We ran HSE06@PBE on corundum-type In2O3 in R-3c (+2% biaxial (0001) strain at constant perpendicular cell length) and found that its calculated direct band gap is 2.430 eV. When unstrained In2O3 (Ia-3) is measured, the optical gap is 3.7 eV (roughly, the onset of strong absorption, above a weak onset, at an unstated temperature).

When Ga1 N6 Sc4 Y1 in Cm (ε_biax = +0.5% in the (100) plane) is calculated with r²SCAN, the calculated direct band gap is 0.872 eV.

When Cs2 Li1 S4 V1 in Fddd (+2.4% uniaxial deformation along [010], cell otherwise fixed) is calculated with GLLB-SC, the calculated direct band gap is 2.777 eV.

When ordered Si0.5Ge0.5O2 in P-42_1m is calculated with AM05, the calculated direct band gap is 2.461 eV.